Within r2SCAN meta-GGA, YBiRu2O7 [Imma] is found to have a B0 of 188 GPa.
triclinic Au9Si2O8(NO3) [P1] was studied in r2SCAN meta-GGA, where its B0 equals 30 GPa.
α-SnSe [Pnma] was studied in r²SCAN+rVV10, where its B0 equals 31 GPa. In experiments on it, the bulk modulus is 39.8 GPa (GeS-type orthorhombic (Phase I), powder, 300 K, EOS fit to synchrotron XRD P-V data).
Within r2SCAN meta-GGA, Fe3GaN [R-3m] is found to have a B0 of 163 GPa.
tetragonal TaPt4 [I4/m] was studied in r²SCAN+rVV10, where its B0 equals 288 GPa.
tetragonal SrAgSF [P4/nmm] was studied in r²SCAN+rVV10, where its B0 equals 69 GPa.
Within r2SCAN meta-GGA, monoclinic CuBSeS [Cc] is found to have a B0 of 109 GPa.
hexagonal Zr6NiGa2 [P-62m] was studied in r2SCAN meta-GGA, where its B0 equals 113 GPa.
Within r2SCAN meta-GGA, monoclinic TiSi17N24 [Pm] is found to have a B0 of 246 GPa.
Within r2SCAN meta-GGA, tetragonal PrZnSbO [P4/nmm] is found to have a B0 of 68 GPa.
rhombohedral SnSb3 [R-3m] was studied in r2SCAN meta-GGA, where its B0 equals 31 GPa.
orthorhombic YCu5Sn [Pnma] was studied in r2SCAN meta-GGA, where its B0 equals 119 GPa.
Within r2SCAN meta-GGA, orthorhombic YZr2Ga [Cmcm] is found to have a B0 of 74 GPa.
Within r²SCAN+rVV10, Zr4As3 [I-43d] is found to have a B0 of 139 GPa.
Within DFT (PBEsol), orthorhombic ScSi3 [Cmcm] is found to have a B0 of 101 GPa.
monoclinic Cd31TiO16Te16 [C2] was studied in r2SCAN meta-GGA, where its B0 equals 64 GPa.